- orthorhombic Ga₃InN₄ [Pmn2₁, orthorhombic]: HSE calculated least direct gap 2.35 eV [experimental value: In0.25Ga0.75N (alloy, wurtzite, P63mc): band gap = 2.71 eV (film, spectroscopic ellipsometry)]
- monoclinic Zn₃(PO₄)₂ (zinc orthophosphate) [P2₁/c, monoclinic]: HSE calculated least direct gap 5.52 eV
- α-BiB3O6 [C2]: HSE calculated least direct gap 5.85 eV
- tetragonal Cr₂BiLiO₈ [I4̄, tetragonal]: HSE calculated least direct gap 2.92 eV
- orthorhombic HfCaCsF₇ [Imma, orthorhombic]: HSE calculated least direct gap 7.70 eV
- orthorhombic SnLi₄Se₄ [Pnma, orthorhombic]: HSE calculated least direct gap 2.68 eV
- monoclinic SnNa₂S₃ [C2/c, monoclinic]: r²SCAN calculated least direct gap 0.92 eV
- TiNH [F-43m]: HSE calculated least direct gap 1.42 eV